* MgCdTe2 (R3m), (11-20) surface, 11.6 Å film: GGA-PBE calculated energy band gap 1.73 eV
* MnFePtCo(110) (P4mm), 6.1 Å film: r²SCAN calculated energy band gap 0.00 eV
* alpha-MgH2(001) (P42/mnm), 6.0 Å film: HSE06@PBE calculated energy band gap 4.63 eV
* ordered Mg0.5Zn0.5Ge0.5Si0.5O3 (R3): GW (G0W0@PBE) calculated energy band gap 5.52 eV
* CdSb-type ZnSb: HSE06@PBE (remark: doubtful: the step to a band edge, which was taken from another method's bands, may not hold here) calculated energy band gap 0.53 eV [measured: band gap 0.5 eV (orthorhombic, indirect)]
* Cd3F2Br4 (I4/mmm): PBEsol+U calculated energy band gap 1.69 eV
* rutile HfO2(001), 11.2 Å film: HSE06@PBE calculated energy band gap 5.09 eV [measured: HfO2 (phase not stated): band gap 6.0 eV (gate dielectric)]
* rock salt CsI: HSE calculated energy band gap 4.90 eV [measured: CsI (phase not stated): band gap 6.2 eV (Tl-activated, approximate)]
* TiWCN (P3m1): DFT-LDA calculated energy band gap 0.00 eV
* ordered NbAs0.5P0.5(010) (Imm2), 3.4 Å film: GGA-PBEsol (remark: doubtful: the gap is so narrow that the bands may be crossed or inverted) calculated energy band gap 0.06 eV
* ordered Mg0.25Cd0.25Hg0.25Zn0.25S (P3): HSE06@PBE calculated energy band gap 2.13 eV
* Zn2PBr (P3m1): HSE calculated energy band gap 0.74 eV
* InScAl2O6 (P21/c), (010) surface, 7.7 Å film: PBE0 calculated energy band gap 3.82 eV
* wurtzite MgTe (P63mc), (10-10) surface, 16.0 Å film: HSE06@PBE calculated energy band gap 3.16 eV [measured: bulk MgTe (β, wurtzite, P63mc): band gap 3.49 eV (direct)]
* 4H-SiC: HSE06@PBE calculated energy band gap 3.19 eV [measured: band gap 3.2 eV (4H, indirect)]
* VW (Pm-3m): WC calculated energy band gap 0.00 eV
* ordered Sr0.5Ca0.5TiO3 (I-42m): HSE calculated energy band gap 3.61 eV
* cubic CsCdCl3: HSE06@PBE calculated energy band gap 3.05 eV [measured: CsCdCl3 (P63/mmc): optical gap 4.75 eV (optical absorption)]
* B1 RbCl: HSE calculated energy band gap 6.27 eV [measured: band gap 8.3 eV]
* α-MnS (Fm-3m), (001) surface, 20.4 Å film: GGA-PBE (remark: not the ground state) calculated energy band gap 0.00 eV
* Na2ZnGeO4 (C2/m): PBE0@PBE calculated energy band gap 4.23 eV
* LiAgF2 (P63/mmc): HSE06@PBE calculated energy band gap 3.49 eV
* LaYTaNbO8 (C2): HSE calculated energy band gap 5.29 eV
* baddeleyite-type TiO2 (P21/c): HSEsol calculated energy band gap 3.76 eV [measured: TiO2 (phase not stated): band gap 3.0 eV (298 K)]